{"compound": "As2CaMn2", "space_group": "P-3m1, no. 164", "system": "-2% biaxial strain in the (0001) plane", "method": "rSCAN", "net magnetization [μB per atom]": 0.00}
{"compound": "Al2GaN3", "space_group": "Cm, no. 8", "system": "Cm order with 50% unlike pairs", "method": "GGA-PBEsol", "atomic volume [A^3/atom]": 10.8}
{"compound": "O7Pb3Ti2", "space_group": "I4/mmm, no. 139", "method": "GGA-PBEsol", "crystallographic density D_x [g/cm³]": 8.747, "avg. NN distance r_NN [angstrom]": 2.120, "cell length a [angstrom]": 3.907, "c-axis length [angstrom]": 20.63, "Ti-site bond length averaged over the 6 nearest neighbours [angstrom]": 1.960}
{"compound": "Li2Si", "space_group": "R-3m, no. 166", "system": "-2% uniaxial strain along [0001]", "method": "GGA-PBEsol", "atomic volume [A^3/atom]": 16.4}
{"compound": "Au2FeMn", "space_group": "Pmmm, no. 47", "system": "on the lattice of MnFePt2", "method": "GGA-PBEsol", "avg. NN distance r_NN [angstrom]": 2.652, "Au-site bond length averaged over the 12 nearest neighbours [angstrom]": 2.680}
{"compound": "ordered Zr0.25Ti0.75Si", "space_group": "Cmc21, no. 36", "system": "+1.5% biaxial strain in the (100) plane", "method": "GGA-PBE", "atomic volume [A^3/atom]": 16.0}
{"compound": "N8Si3Zr3", "space_group": "P-6, no. 174", "method": "HSE06@PBE", "calculated energy gap [eV]": 3.29}
{"compound": "PdPt3Si4", "space_group": "Pm, no. 6", "method": "PET-OMat-S (machine-learned potential)", "atomic volume [A^3/atom]": 15.3}
{"compound": "CoRu", "space_group": "R-3m, no. 166", "method": "GGA-PBEsol", "net magnetization [μB per atom]": 0.45}
{"compound": "tin selenide", "system": "two-dimensional (2D) nanosheet", "method": "GGA-PBEsol", "conduction band minimum below the vacuum level [eV]": 3.48}
{"compound": "hafnium disulfide", "space_group": "P63/mmc, no. 194", "method": "GGA-PBE", "remark": "doubtful", "DOS within ~0.2 eV of E_F [states/eV per atom]": 0.112}
{"compound": "ordered InP0.5As0.5", "space_group": "P-4m2, no. 115", "method": "GGA-PBE", "lowest optical phonon frequency at Γ (imaginary shown as negative) [cm-1]": 57.25}
{"compound": "spinel magnesium gallate", "system": "-1% biaxial strain in the (001) plane", "method": "GGA-PBEsol", "calculated lowest direct bandgap [eV]": 3.278}
{"compound": "CoAg2Cu", "space_group": "Ama2", "system": "-1% uniaxial strain along [010]", "method": "GGA-PBEsol", "DOS within ~0.2 eV of E_F [states/eV per atom]": 0.728, "spin polarisation near the Fermi level [%]": -57.70, "maximum spin magnetic moment on a single atom [Bohr magnetons]": 1.534, "energy difference ΔE with respect to the unstrained lattice [meV/atom]": 0.422, "σ (uniaxial, tension positive) [GPa]": -0.952}
{"compound": "ordered In0.5Ga0.5SnO3", "space_group": "R3, no. 146", "method": "GGA-PBE", "crystallographic density D_x [g/cm³]": 6.552, "avg. NN distance r_NN [angstrom]": 2.095, "cell length a [angstrom]": 5.576, "c-axis length [angstrom]": 14.63, "In-site bond length averaged over the 3 nearest neighbours [angstrom]": 2.162}
{"compound": "cubic strontium titanate", "space_group": "Pm-3m, no. 221", "system": "+1.5% biaxial strain in the (001) plane", "measured": "unstrained SrTiO3 (cubic perovskite, Pm-3m): smallest direct gap = 3.77 eV (single crystal, 300 K, spectroscopic ellipsometry)", "method": "r²SCANh", "calculated lowest direct bandgap [eV]": 3.237}